- Al2 In1 N3 in Immm: SevenNet-0+D3(BJ) (machine-learned potential) shear modulus (Hill average) 123.2 GPa, Young's modulus (Hill average) 305.8 GPa, Poisson's ratio (Hill average) 0.241, longitudinal speed of sound in a polycrystal 7.788 km/s, transverse speed of sound in a polycrystal 4.548 km/s, elastic Debye temperature 701.8 K
- double perovskite Ba₂CaMoO₆, (001) in-plane biaxial strain of +3%, no out-of-plane cell relaxation: PBE (remark: without LO-TO splitting) top optical phonon 735 cm-1; vs experimental value: unstrained Ba2CaMoO6 (Fm-3m): highest zone-centre phonon 802 cm⁻¹ (powder, Raman)
- Ag2 Ni1 in Immm: PET-OMat-S (machine-learned potential) (remark: without LO-TO splitting) top optical phonon 185 cm-1
- W2Mo2Se5Te3 in P3m1, -2% uniaxial strain along [11-20]: rev-vdW-DF2 (remark: doubtful: the gap is so narrow that the bands may be inverted) mean electron mass 0.68 m_e